DFT results

formula & space group & case & method & remark & result & experiment \\
\hline
Mg$_3$S$_2$Se & P$\bar{3}$m1 & biaxially strained by +1% in the (11$\bar{2}$0) plane & LDA & - & lattice strain Δd/d$_0$ of the (11$\bar{2}$0) planes -0.551 % & - \\
SrSn$_3$ & Pm$\bar{3}$m & lattice parameters set to SrPb$_3$ values & PBE & - & bulk elastic modulus 25 GPa & - \\
PbTiO$_3$ (lead titanate) & R3m & - & PBEsol & - & average electron effective mass 1.31 m_e & - \\
W$_2$CTa & R$\bar{3}$m & - & r²SCAN & - & density 16.58 g cm⁻³; mean NN distance 2.322 Å; cell parameter a 3.034 Å; c-axis lattice parameter 21.13 Å; mean distance d$_{avg}$ of the 12 nearest atoms from the Ta site 2.967 Å & - \\
ordered Ba$_{0.5}$Sr$_{0.5}$Zr$_{0.5}$Hf$_{0.5}$O$_3$ & Pmmm & - & LDA & - & calculated E$_g$^dir 3.419 eV & - \\
ordered Ta$_{0.5}$Nb$_{0.5}$ZrSi$_2$ & Pmmm & 2.5 GPa & LAK & - & density of states within about 0.2 eV of the Fermi energy 0.412 states/eV per atom & - \\
ZnHgI4 & P-4m2 & -1.6% uniaxial strain along [100] & PBE+D3 & - & calculated band gap E$_g$ 1.58 eV & - \\
Mg$_2$ZnO$_3$ & P$\bar{6}$m2 & - & LDA & - & directional harmonic mean hole mass ⟨1/m$_h$*⟩⁻¹ 1.629 m_e & - \\
B3 aluminum arsenide & - & biaxially strained by -0.5% in the (001) plane & WC & without LO-TO splitting & highest optical phonon frequency at Γ 357 cm⁻¹ & unstrained AlAs (zinc blende, F-43m): highest zone-centre phonon = 363 cm⁻¹ (Raman) \\
rhombohedral Sb & R-3m & at 3 GPa & revTPSS & - & cell volume per atom 28.3 Å3/atom & Sb (R-3m) at ambient pressure: volume = 29.99 Å³/atom (78 K, diffraction) \\
MnP-type nickel monosilicide & - & biaxially strained by +1% in the (001) plane & GFN1-xTB (tight binding) & doubtful: it relaxed to a cell whose proportions differ from the given one's by over 8% & E(ε) − E(0) 1.072 meV atom⁻¹; mean in-plane stress (negative in compression) 1.220 GPa & - \\
Mo$_3$Mn$_3$IrAu & Pm & - & PET-OMat-S (machine-learned potential) & - & cell volume per atom 13.8 Å3/atom & - \\
Pd$_2$Au & Cmcm & 8 GPa & PBE & - & density of states within about 0.2 eV of the Fermi energy 1.185 states/eV per atom & - \\
YLuTa2O8 & P2 & +1.2% biaxial strain in the (010) plane & r²SCAN & - & calculated E$_g$^dir 4.875 eV & - \\
Sc$_3$InAl$_2$N$_6$ & Cm & - & r²SCAN & - & average electron effective mass 0.30 m_e & - \\
AuAg$_3$ & Cmmm & - & PET-OMat-S (machine-learned potential) & without LO-TO splitting & highest optical phonon frequency at Γ 158 cm⁻¹ & - \\
TlAlH$_4$ & I4/mcm & biaxially strained by +4.5% in the (001) plane & PW91 & doubtful: the gap is so narrow that the bands may be inverted & average electron effective mass 0.29 m_e & - \\
ZrTaAlC & P$\bar{6}$m2 & - & PBE & - & density of states within about 0.4 eV of the Fermi energy 0.342 states/eV per atom & - \\
BaCu$_2$S$_3$ & Cmcm & - & PET-OMat-S (machine-learned potential) & - & cell volume per atom 21.0 Å3/atom & - \\
ordered WGe$_{0.2}$Si$_{1.8}$ & Fmm2 & - & PET-MAD-S 1.6 (machine-learned potential) & - & cell volume per atom 13.5 Å3/atom & - \\
cubic BaTiO3 & Pm-3m & +2% biaxial strain in the (111) plane, other dimensions held & PBE & - & mean NN distance 2.207 Å; min. Ti–1NN distance 2.042 Å; first-shell Ti bond distance (max.) 2.042 Å & - \\
Ta3MoO8 & Immm & at 20 GPa & PBEsol & - & cell parameter a 5.563 Å; lattice parameter b 6.822 Å; c-axis lattice parameter 6.839 Å; density 9.811 g cm⁻³; mean NN distance 1.955 Å; mean distance d$_{avg}$ of the 6 nearest atoms from the Mo site 1.999 Å & - \\
Si5Ge3 & P-43m & at 0.5 GPa & HSE06 & - & calculated band gap E$_g$ 1.03 eV & - \\
Hf2Zr2TiN5 & I4mm & - & PET-OMAD-S (machine-learned potential) & - & minimum optical phonon frequency ω$_{min}$ at the Γ point (imaginary modes negative) 94.02 cm⁻¹ & - \\